First-principles data

| Compound | Space group | System | experimental value | Method | Result |
|---|---|---|---|---|---|
| C3ClN | P21/m, #11 | - | - | r²SCAN+D3(BJ) | cell volume per atom 17.1 Å³ per atom |
| K2TaBr6 | Fm-3m, #225 | on the lattice of K2TaCl6 | - | SCAN | calculated energy gap 0.00 eV |
| C4H4N6S5 | P21/c | - | - | DFT-LDA | average electron effective mass 4.01 m_0 |
| C40H60N2O6 | P-1, #2 | at 4 GPa | C40H60N2O6 (P-1) at ambient pressure: volume = 8.25 Å³/atom (120 K, diffraction) | PET-OMAD-S+D3(BJ) (machine-learned potential) | cell volume per atom 6.5 Å³ per atom |